ordered Cd0.5Zn0.5Te (No. 156) by PET-OMAD-S (machine-learned potential) => enthalpy of formation -0.37 eV per atom
(11-20) Ge3SSeTe surface (No. 156), film 5.9 angstroms in thickness by DFT (PBEsol) => electron affinity (EA) 4.19 eV
Hf3SSe5 (No. 146), ultrathin sheet, 2 monolayers by rev-vdW-DF2 => ionization energy 5.78 eV
InGaBP3 (P3m1), (11-20) surface, 7.5 Å film by HSEsol => calculated minimum direct band gap 1.688 eV
AlTaO4, film, in (001) orientation,, t ≈ 10 Å, outermost O atoms replaced with Se by DFT-LDA => electron affinity (EA) 5.12 eV
(110) RuCoAl2 surface (No. 123), film 4.1 angstroms in thickness by r2SCAN meta-GGA => workfunction 4.69 eV
CoB (No. 62) by DFT (PBEsol) => calculated energy band gap 0.00 eV; vs observed: band gap = 0 eV (a metal, no gap)
TaTe4 (No. 124) by DFT (PBE) => K0 33 GPa
(110) NiCuAl2 surface (No. 123), film 4.1 angstroms in thickness by DFT-LDA => workfunction 4.84 eV
Y3LuHf8Zr4 (No. 187) by MACE-MPA-0 (machine-learned potential) => mean atomic volume 24.5 Å3/atom
(11-20) ordered Ta0.5Nb0.5N surface (No. 187), film 5.9 angstroms in thickness by DFT (PBE) => mean density of states in a window of roughly ±0.2 eV centred on EF 0.540 states/eV per atom
NaFeAs (P4/nmm), (100) surface, 7.7 Å film by r2SCAN meta-GGA (remark: doubtful) => mean density of states in a window of roughly ±0.2 eV centred on EF 1.089 states/eV per atom
Pt3SeS5 (No. 146) by DFT-LDA => calculated energy band gap 0.00 eV
MoSiC2 (No. 156), B substitutional on C (site 4 of 6), 1-in-24 replacement by DFT (PBEsol) => substitution energy E_sub 0.34 eV
CrFeO3 (No. 155), neutral Fe monovacancy, 40-atom host supercell, chemical potentials taken from the elemental phases by DFT (PBE) (remark: doubtful: it includes the strain energy of another functional's geometry) => formation enthalpy 2.51 eV
ordered InSe0.5S0.5 (No. 8), ultrathin sheet, 2 monolayers by PBE+D3(BJ) (remark: doubtful) => electron affinity (EA) 4.76 eV
IrPtSi2 (No. 31) by r2SCAN meta-GGA (remark: doubtful: the average over energy may be far from the value at the Fermi level itself, and can even change the other way) => mean density of states in a window of roughly ±0.4 eV centred on EF 0.132 states/eV per atom
ZrMoSe4 (No. 187), Sb substitutional on Se (next to 3 Zr), 1-in-16 replacement by r2SCAN+SOC => mean density of states in a window of roughly ±0.4 eV centred on EF 0.286 states/eV per atom
rock-salt HfN (No. 225) by DFT (PBEsol) (remark: doubtful: it includes the strain energy of another functional's geometry) => enthalpy of formation -2.15 eV per atom; vs observed: formation enthalpy = -373.6 kJ/mol (298 K, Kubaschewski thermochemical tables)
LaCu2Ge2 (I4/mmm), (100) surface, 8.5 Å film by DFT (PBEsol) => workfunction 3.99 eV
Mg2CdO3 (No. 71) by DFT (PBE) => mean atomic volume 11.1 Å3/atom
CoNi2Si6 (No. 164), Mn substitutional on Co, 1-in-4 replacement by DFT-LDA (remark: doubtful: it includes the strain energy of another functional's geometry) => substitution energy E_sub 0.98 eV
(001) rock-salt NaCl surface (No. 225), film 8.4 angstroms in thickness by DFT (PBE) => electron affinity (EA) 1.75 eV; vs observed: NaCl (Fm-3m): electron affinity = 0.5 eV (single crystal, from Ag vacuum threshold minus Ag contact barrier, internal photoemission threshold)
CdZn2S2Se (Imm2), (100) surface, 7.9 Å film by PET-OMAD-S (machine-learned potential) => surface energy γ 0.40 J m-2